Computed values

B2PSb [P3m1] | HSE06@PBE | computed width of the largest electronic gap close to EF 0.945 eV | computed gap between the highest occupied and lowest unoccupied levels 0.945 eV
ordered W₀.₅Mo₀.₅S₂ [Cmmm] | revPBE (remark: doubtful: it includes the strain energy of another functional's geometry) | formation energy -0.3 eV/atom
CeOS [P3m1], neutral S vacancy defect (site 3 of 3), 36-atom cell | PBE0 | computed gap between the highest occupied and lowest unoccupied levels 0.000 eV | total magnetic moment per cell 2 μ_B | highest spin magnetic moment among all atomic sites 0.611 μ_B
MgS [P6₃mc], Al dopant on a Mg site (site 4 of 4), 1 in 24 | r2SCAN | cell parameter a 4.006 Å | cell length c 25.97 Å | average distance from the dopant site to its 4 nearest neighbors 2.306 Å | relative change in mean atomic volume -0.606 %
PdAg₃(111) slab [Pm-3m], 11.8 Å film | PBE | WF 4.6 eV
MnV(110) slab [Pm-3m], 6.1 Å film | WC (remark: doubtful: it includes the strain energy of another functional's geometry) | specific surface energy 3.5 J/m²
NiFe [P-6m2] | PBEsol | V/N 11 Å3/atom [observed: NiFe (P4/mmm): volume 11.49 Å³/atom (diffraction)]
NiPdSi₂ [P2₁/m] | PBEsol | average DOS within approximately ±0.4 eV of the Fermi level 0.320 states/eV per atom
3R-MoSe₂ [R3m], nanosheet, 3 layers | PBE0@PBE (remark: doubtful) | CBM depth below vacuum 3.5 eV
Al₄PbBaTe₈ [P422], neutral Al vacancy defect (site 2 of 2), 28-atom cell, from the pure elements | PBE | energy of formation 2.9 eV
TiHfSe₂Te₂ [P2/m] | PBE+D3(BJ) | average DOS within approximately ±0.2 eV of the Fermi level 0.288 states/eV per atom
InOBr [Pmmn], nanosheet, 2 layers | HSE06@PBE | computed smallest direct gap 3.272 eV